Calculated properties

Formula; Space group; Case; Method; Remark; Result; measured
Fe2CrCSn; P4/mmm; -; r2SCAN; -; ΔE_f 0.15 eV atom⁻¹; -
MoBaSe₃; P6₃/mmc; at 4 GPa; HSE06; -; net spin moment 0.32 μB/atom; -
Cd₄Rh₂Mn; P4/mmm; -; BLYP; -; "near-Fermi-level density of states (DOS, window half-width ≈ 0.4 eV) 0.585 states/eV per atom; largest atomic spin magnetic moment 3.684 Bohr magnetons"; -
Bi₂In₂Au₅Co; P3m1; at 0.5 GPa; r2SCAN; -; calculated bandgap 0.00 eV; -
SnBeNa₂P₂; P3m1; -; LDA; -; calculated smallest valence-to-conduction band gap at the same k-point 1.465 eV; -
C18H14O2Se2; P-1; +1.5% biaxial strain in the (001) plane; AK13; -; harmonic mean of the directional hole effective masses 2.280 m0; -
monoclinic MnGeO₃; -; FM; r2SCAN; -; "a-axis length 9.925 Å; length of lattice vector b 9.255 Å; lattice constant c 5.282 Å; mass density 4.908 g/cm³; average nearest-neighbor distance ⟨d_NN⟩ 1.821 Å; conventional-cell β 101.7 deg"; "MnGeO3 (C2/c): a = 9.914, b = 9.273, c = 5.274 Å (298 K, neutron powder diffraction, on the paper's own axes); MnGeO3 (orthopyroxene, Pbca): density 4.777 g/cm³ (calculated from lattice constants, X-ray diffraction)"
Pt₃SSe₃Te₂; Cm; +2% biaxial strain in (001), no Poisson relaxation; rev-vdW-DF2; -; "near-Fermi-level density of states (DOS, window half-width ≈ 0.2 eV) 0.314 states/eV per atom; energy difference ΔE with respect to the unstrained lattice 11.35 meV atom⁻¹; avg. in-plane stress (+ = tension) 3.835 GPa"; -
Ni₄Zr₃Ge₄; Immm; +1.2% (001) biaxial strain; SevenNet-l3i5 (machine-learned potential); -; V/N 15.5 Å^3/atom; -
SnCuPd₂; P4/mmm; at 6 GPa; HSE06; without LO-TO splitting; ω_max(Γ) 217 cm⁻¹; -
NiBaS₃; P6₃/mmc; -; PET-OMat-S (machine-learned potential); without LO-TO splitting; ω_max(Γ) 338 cm⁻¹; -
BiAgCa₂S₄; P2/m; -; optPBE-vdW; doubtful; average electron effective mass 0.34 m0; -